Computed values

SrBi2Al2O7 [R32], neutral Bi vacancy, 48-atom cell, from the pure elements / hybrid DFT (HSE06) / E<sub>form</sub> 7.27 eV
Ti<sub>12</sub>PtIn<sub>3</sub> [P4/mmm] / HISS / near-Fermi-level density of states (DOS, window half-width ≈ 0.4 eV) 0.833 states/eV per atom
Ta<sub>4</sub>NbW [P4/mmm] / PET-OMat-S (machine-learned potential) / average volume per atom 17.9 Å³/atom
NiAu2Zn2 [C2/m], (001) surface, 15.9 Å film / DFT (r2SCAN) / near-Fermi-level density of states (DOS, window half-width ≈ 0.2 eV) 0.412 states/eV per atom
ReVW2S8 [Pmm2], As_S defect (site 4 of 4), 1-in-16 replacement / MACE-MPA-0+D3(BJ) (machine-learned potential) / ΔE<sub>sub</sub> 1.11 eV
CaLaAgTe<sub>3</sub>(0 1 0) surface [P2<sub>1</sub>/m], film thickness 10.8 Å / HISS+SOC / computed band gap 1.37 eV
YSeF [P2<sub>1</sub>/m], phosphorus dopant on a selenium site (site 1 of 4), x_P = 6.25% / DFT-PBEsol (remark: doubtful) / net magnetic moment of the simulation cell (spin only) 0.333 μB / maximum spin magnetic moment on a single atom 0.154 μB
PtS<sub>2</sub>Cl<sub>2</sub> [C2/m], 2D sheet, thickness of 3 layers / HSE06+D3 / E<sub>vac</sub> − E<sub>CBM</sub> 6.01 eV
Zr2TaGe6 [C222], (001) surface, 6.9 Å film / DFT (r2SCAN) / near-Fermi-level density of states (DOS, window half-width ≈ 0.2 eV) 0.655 states/eV per atom
CaAg<sub>2</sub> [C2/c] / DFT-PBEsol / average volume per atom 22.3 Å³/atom [lab value: CaAg2 (Imma): volume 23.05 Å³/atom (diffraction)]
La<sub>6</sub>SnBi [P4/mmm], indium dopant on a tin site, on 1 of 4 sublattice sites / hybrid DFT (HSE06) / near-Fermi-level density of states (DOS, window half-width ≈ 0.4 eV) 1.040 states/eV per atom
IrCsS2(11-20) surface [P63/mmc], film 5.6 angstroms in thickness / DFT-PBEsol / surface formation energy 0.75 J m-2